Crystal; Symmetry; Case; Theory; Computed E_gap [eV]; observed
Cu₃Sc₃SiSe₈; P4̄; -; RS-DDH; 2.25; -
ordered ScTa₀.₅Nb₀.₅Se₄; C2; -; rev-vdW-DF2; 0.00; -
TeSePtS₆; Cm; -; rVV10; 0.42; -
HfZr2GeO8; Cmm2; -; LC-ωPBE; 9.68; -
ordered HfTa₀.₅Nb₀.₅Si₀.₂₅Ge₀.₇₅; C2; -; HSE06; 0.00; -
In2GaAlSb4; I-4; -; MS-B86bl; 0.22; -
YPt₄Ag; F4̄3m; -; PBEsol; 0.00; -
GdAgO₂; R3̄m; -; HSE06; 3.71; -
K; Im3̄m; -2% (001) biaxial strain; optPBE-vdW; 0.00; unstrained K (Im-3m): band gap = 0 eV (a metal, no gap)
LaYO₄; P1; -; HSE06; 4.35; -
Li₃NbS₃Te; R3m; +2% (0001) biaxial strain; HSE06; 3.12; -
W₂Ru₂CN; Imm2; lattice parameters set to Ti₂Ru₂CN values; HSE06; 0.00; -